First-principles data

Calculations on Bi3SbO7 in P-1, #2 with HSE06 hybrid DFT yield a calculated minimum direct band gap of 3.73 eV, a ρ of 8.61 g cm⁻³ and an E_hull (compound itself excluded from the hull) of -12 meV per atom. Experimentally, Bi3SbO7 (P-1) has a band gap of 2.71 eV (powder, UV-vis diffuse reflectance).
With r2SCAN+rVV10, we obtain for Zr4HfN4 in C2/m, #12 a bulk modulus K of 225 GPa.
Calculations on a (11-20) slab of grattarolaite (Fe3O7P) with r2SCAN+U yield an E_vac − E_VBM of 7.3 eV.
Calculations on PtLaCa in Pnma, #62 with r2SCAN meta-GGA yield a formation energy of -0.9 eV per atom.